Computed values

AuAgTe4 (space group P2/c) / PBE+D3 (remark: doubtful: it includes the strain energy of another functional's geometry) / formation energy -0.03 eV/atom
ordered In0.75Ga0.25S, nanosheet, cell parameters taken from In3GaSe4 / HSE06@PBE / theoretical smallest direct gap 2.116 eV
ZrTa4C5 (space group R-3m) / PET-OMAD-S (machine-learned potential) / shear modulus (Hill average) 162.4 GPa / Young's modulus (Hill average) 410.0 GPa / elastic constant C11 493.6 GPa / elastic constant C12 162.6 GPa / elastic constant C13 208.5 GPa / elastic constant C33 441.8 GPa [measured: Ta0.8Zr0.2C (alloy, Fm-3m): Young's modulus = 520 GPa (nanoindentation); ZrTa4C5 (Fm-3m): shear modulus = 178 GPa (298 K, about 91% dense)]
tellurium-I, P = 1.5 GPa / PBE+D3 (remark: without LO-TO splitting) / highest zone-center phonon 130 cm-1 [measured: Te (trigonal, P3121) at ambient pressure: highest zone-centre phonon = 140 cm⁻¹ (300 K, Raman scattering)]
Ba2BiTaO6 (barium bismuth tantalum oxide) (space group P4/mmm) / DFT (PBE) / density of states within about 0.2 eV of the Fermi level 0.098 states/eV per atom
LaYAl2O6 (lanthanum yttrium aluminum oxide) (space group P4/mmm) / DFT (PBEsol) / electron effective mass 0.49 m_e
ordered SrZr0.5Hf0.5O3 (space group P4/mmm), cell parameters taken from Ba2ZrHfO6 / DFT (PBE) / mean distance to the nearest neighbour 2.274 Å / mean distance from the Sr site to its 12 nearest neighbours 2.977 Å
ordered In0.5Ga0.5P (space group P3m1), biaxial ε∥ = +1.6%, (0001) plane / GFN1-xTB (tight binding) / energy relative to the unstrained cell 5.280 meV/atom / mean in-plane stress, positive in tension 2.156 GPa
YLaTaNbO8 (space group P2) / MACE-MPA-0 (machine-learned potential) / lowest optical phonon at the zone centre (negative if imaginary) 106.2 cm⁻¹
lanthanum orthotellurate (La2TeO6) (space group R-3) / DFT (PBEsol) / lattice constant a 5.813 Å / lattice constant c 13.11 Å / density 6.509 g/cm³ / mean distance to the nearest neighbour 2.029 Å
wurtzite magnesium telluride (space group P63mc), uniaxial strain ∥ [1-100]: +1% / DFT (PBEsol) / volume 33.5 Å³/atom [measured: unstrained MgTe (P63mc): volume = 32.42 Å³/atom (diffraction)]
ordered Sn0.5Ge0.5Te (space group Fd-3m) / r2SCAN meta-GGA / density 6.300 g/cm³ / mean distance to the nearest neighbour 3.053 Å / lattice constant a 12.35 Å
Hf4C3N (space group Cmmm) / DFT (PBEsol) / formation energy -1.32 eV/atom
BeSiCSe, nanosheet / RPBE+D3+SOC / theoretical smallest direct gap 1.888 eV
Y2SiWO8 (space group I-4), +1.5% uniaxial strain along [001] / DFT (PBEsol) / mean transverse strain -0.334 %
CaMg2Bi2 intermetallic (space group P-3m1), uniaxial strain ∥ [0001]: +1.5% / GW (G0W0 from PBE) / theoretical band gap 1.09 eV
MnPtAgPb intermetallic (space group P-43m) / LDA (VWN) / magnetic moment 1.07 μB/atom
ordered Al0.5In0.5CuO2 (space group P-3m1), biaxial ε∥ = -2.4%, (0001) plane / GW (G0W0 from PBE) / theoretical smallest direct gap 2.509 eV
CsPbBr2I (space group Amm2), uniaxial strain ∥ [100]: +1.5% / DFT (PBEsol) / longest distance from I to its first shell of neighbours 3.159 Å / mean transverse strain -0.240 %
copper iron tin sulfide (Cu2FeSnS4) (space group Fmm2) / DFT (PBEsol) / largest spin moment on one atom 2.998 μB
niobia (Nb2O5) (space group Pmm2), biaxial ε∥ = +1.6%, (010) plane / HSE06@PBE / theoretical band gap 3.34 eV [measured: unstrained Nb2O5 (amorphous): band gap = 3.4 eV]
Li3AlAs2Mo2O14 (space group P-1) / r²SCAN0 / theoretical band gap 5.40 eV
trigonal Se (space group P3221) / DFT-LDA (remark: doubtful: the gap is so narrow that the bands may be inverted) / hole mass (harmonic mean over directions) 0.121 m_e [measured: hole mass = 1.4 m_e (trigonal, density-of-states)]
Ti3SiO8 (space group C2/m), -0.8% biaxial strain in the (001) plane / DFT (PBE) / longest distance from Ti to its first shell of neighbours 2.006 Å / strain normal to the (001) plane 0.897 %